Simulation summary

Calculations on the Ti-Ga compound Ti2Ga (#140) with DFT-r2SCAN yield a largest local moment of 0.44 μB, a net magnetization of 0.00 T, a spin polarization ratio at the Fermi energy (absolute value) of 0.0 % and an E(lowest non-FM order) − E(FM) of -10 meV per magnetic atom. With r2SCAN+rVV10, we obtain for MnH3AsO6 (#173) a largest local moment of 2.41 μB, a net magnetization of 0.00 T and an E(lowest non-FM order) − E(FM) of -1 meV per magnetic atom. Calculations on the Y-Zr-In compound Y3Zr2In3 (#193) with DFT-r2SCAN yield a largest local moment of 0.61 μB, a net magnetization of 0.19 T, a spin polarization ratio at the Fermi energy (absolute value) of 7 % and an E(lowest non-FM order) − E(FM) of 15.5 meV per magnetic atom. With DFT-r2SCAN, we obtain for FeNi3N (Pm-3m) a largest local moment of 3.36 μB, a net magnetization of 0.97 T, a spin polarization ratio at the Fermi energy (absolute value) of 68 % and an E(lowest non-FM order) − E(FM) of 6 meV per magnetic atom. As measured, (Fe0.25Ni0.75)4N (alloy, γ' perovskite-type, Pm-3m) has a saturation moment per atom of 0.678 μB (powder, 80 K, vibrating sample magnetometer). Calculations on LiMnTe2 (lithium manganese telluride) (#123) with DFT-r2SCAN yield a largest local moment of 4.32 μB, a net magnetization of 0.50 T, a spin polarization ratio at the Fermi energy (absolute value) of 70 % and an E(lowest non-FM order) − E(FM) of 48 meV per magnetic atom. Calculations on MoSiO4 (P-1) with DFT-r2SCAN yield a largest local moment of 1.11 μB and a net magnetization of 0.00 T. With r2SCAN+rVV10, we obtain for the Sc-Ti-Nb-In compound ScTi2Nb3In2 (#123) (remark: the magnetic order is undecided) a largest local moment of 0.25 μB, a net magnetization of 0.02 T, a spin polarization ratio at the Fermi energy (absolute value) of 7 % and an E(lowest non-FM order) − E(FM) of -0.2 meV per magnetic atom. Calculations on Ba2NiTiO5 (barium nickel titanium oxide) (#123) with r2SCAN+rVV10 yield a largest local moment of 1.50 μB and a net magnetization of 0.19 T. With DFT-r2SCAN, we obtain for MnRhAl2 (P4/mmm) a largest local moment of 3.15 μB, a net magnetization of 0.00 T, a spin polarization ratio at the Fermi energy (absolute value) of 0.0 % and an E(lowest non-FM order) − E(FM) of -26.5 meV per magnetic atom. With r2SCAN+rVV10, we obtain for La5Ge3 (P63/mcm) a largest local moment of 0.15 μB, a net magnetization of 0.07 T, a spin polarization ratio at the Fermi energy (absolute value) of 27 % and an E(lowest non-FM order) − E(FM) of 6 meV per magnetic atom. Calculations on MnFeO3 (manganese iron oxide) (#2) with r2SCAN+U yield a largest local moment of 3.88 μB and a net magnetization of 0.23 T. Calculations on Co3NiN (cobalt nickel nitride) (#221) with DFT-r2SCAN yield a largest local moment of 1.61 μB, a net magnetization of 1.31 T, a spin polarization ratio at the Fermi energy (absolute value) of 81 % and an E(lowest non-FM order) − E(FM) of 84 meV per magnetic atom. Calculations on cubic antiperovskite Mn3CuN with DFT-r2SCAN (remark: the magnetic order is undecided) yield a largest local moment of 3.18 μB, a net magnetization of 2.04 T, a spin polarization ratio at the Fermi energy (absolute value) of 6 % and an E(lowest non-FM order) − E(FM) of 2 meV per magnetic atom. Experiment gives Mn3CuN (tetragonal, P4/mmm) an ordered moment of 2.85 μB (for Mn, Mn I and II sites, approximate). Calculations on Li2NiMnO4 (P2/m) with r2SCAN+U yield a largest local moment of 2.63 μB, a net magnetization of 0.00 T and an E(lowest non-FM order) − E(FM) of -34 meV per magnetic atom. Calculations on BaSmNi2O5 (barium samarium nickel oxide) (#123) with DFT-r2SCAN (remark: 4f moments left out) yield a largest local moment of 1.18 μB, a net magnetization of 0.00 T, a spin polarization ratio at the Fermi energy (absolute value) of 0.0 % and an E(lowest non-FM order) − E(FM) of -159 meV per magnetic atom. With DFT-r2SCAN, we obtain for epsilon-Fe2N (#162) (remark: the magnetic order is undecided) a largest local moment of 2.66 μB, a net magnetization of 0.73 T, a spin polarization ratio at the Fermi energy (absolute value) of 7 % and an E(lowest non-FM order) − E(FM) of -15 meV per magnetic atom. Experimentally, Fe2N (Pbcn) has an ordered moment of 0.06 μB (for Fe, average moment per Fe). Experimentally, Fe2N (ζ, Pbcn) has a saturation moment per atom of 0.033 μB. Calculations on the Ti-Tc compound Ti2Tc (#139) with DFT-r2SCAN yield a largest local moment of 0.48 μB, a net magnetization of 0.30 T, a spin polarization ratio at the Fermi energy (absolute value) of 11 % and an E(lowest non-FM order) − E(FM) of 18.6 meV per magnetic atom. With DFT-r2SCAN, we obtain for Li3MnCuAs2 (lithium manganese copper arsenide) (#62) a largest local moment of 4.09 μB, a net magnetization of 0.00 T and an E(lowest non-FM order) − E(FM) of -229 meV per magnetic atom. Calculations on TiCuZn2 (P4/mmm) with r2SCAN+rVV10 yield a largest local moment of 1.15 μB, a net magnetization of 0.00 T, a spin polarization ratio at the Fermi energy (absolute value) of 0.0 % and an E(lowest non-FM order) − E(FM) of -125.1 meV per magnetic atom. Calculations on NiCoTi2O6 (R3) with r2SCAN+U yield a largest local moment of 2.58 μB, a net magnetization of 0.00 T and an E(lowest non-FM order) − E(FM) of -3 meV per magnetic atom. With r2SCAN+rVV10, we obtain for the La-Ac-Tl-In compound La4Ac2TlIn (#123) (remark: the magnetic order is undecided) a largest local moment of 0.22 μB, a net magnetization of 0.08 T, a spin polarization ratio at the Fermi energy (absolute value) of 12 % and an E(lowest non-FM order) − E(FM) of 4 meV per magnetic atom. With r2SCAN+U, we obtain for FeTiO3 (iron titanium oxide) (#2) a largest local moment of 3.42 μB, a net magnetization of 0.00 T and an E(lowest non-FM order) − E(FM) of -2 meV per magnetic atom. Measurements on FeTiO3 (R-3) find an ordered moment of 4 μB (for Fe, approximate, neutron diffraction). Calculations on NiMnI4 (nickel manganese iodide) (#74) with r2SCAN+U yield a largest local moment of 4.62 μB, a net magnetization of 0.00 T and an E(lowest non-FM order) − E(FM) of -5 meV per magnetic atom. With r2SCAN+rVV10, we obtain for AgCrSe2 (silver chromium selenide) (#160) a largest local moment of 2.91 μB, a net magnetization of 0.00 T and an E(lowest non-FM order) − E(FM) of -2 meV per magnetic atom. Experimentally, it has an ordered moment of 2.55 μB (for Cr, powder neutron diffraction) and a saturation moment per atom of 0.7 μB (hexagonal delafossite-type, polar R3m, single crystal, in a saturating field, pulsed-field magnetization). With r2SCAN+rVV10, we obtain for La3P2 (lanthanum phosphide) (#71) (remark: the magnetic order is undecided) a largest local moment of 0.02 μB, a net magnetization of 0.02 T and a spin polarization ratio at the Fermi energy (absolute value) of 21 %. With r2SCAN+rVV10, we obtain for CsCrF6 (cesium chromium fluoride) (#148) (remark: the magnetic order is undecided) a largest local moment of 0.85 μB, a net magnetization of 0.09 T and an E(lowest non-FM order) − E(FM) of 0.0 meV per magnetic atom. Calculations on YSe (P-6m2) with DFT-r2SCAN yield a largest local moment of 0.32 μB, a net magnetization of 0.21 T, a spin polarization ratio at the Fermi energy (absolute value) of 20 % and an E(lowest non-FM order) − E(FM) of 26.8 meV per magnetic atom. Calculations on KBaCuO3 (Imm2) with DFT-PBE yield a largest local moment of 0.11 μB, a net magnetization of 0.04 T, a spin polarization ratio at the Fermi energy (absolute value) of 80 % and an E(lowest non-FM order) − E(FM) of 3 meV per magnetic atom. With r2SCAN+rVV10, we obtain for Sc6RhTe2 (scandium rhodium telluride) (#189) (remark: the magnetic order is undecided) a largest local moment of 0.10 μB, a net magnetization of 0.06 T, a spin polarization ratio at the Fermi energy (absolute value) of 14 % and an E(lowest non-FM order) − E(FM) of 2 meV per magnetic atom. With DFT-r2SCAN, we obtain for the Ba-Y-Mg compound Ba2Y5Mg6 (#139) (remark: the magnetic order is undecided) a largest local moment of 0.18 μB, a net magnetization of 0.02 T, a spin polarization ratio at the Fermi energy (absolute value) of 4 % and an E(lowest non-FM order) − E(FM) of -4 meV per magnetic atom. With DFT-r2SCAN, we obtain for KMnP (potassium manganese phosphide) (#129) a largest local moment of 3.91 μB, a net magnetization of 0.00 T and an E(lowest non-FM order) − E(FM) of -456 meV per magnetic atom. In the lab, KMnP (P4/nmm) shows an ordered moment of 3.96 μB (powder, for Mn, 12 K, neutron diffraction). Calculations on CdNiO2 (cadmium nickel oxide) (#227) with r2SCAN+U yield a largest local moment of 1.70 μB, a net magnetization of 0.00 T and an E(lowest non-FM order) − E(FM) of -6 meV per magnetic atom.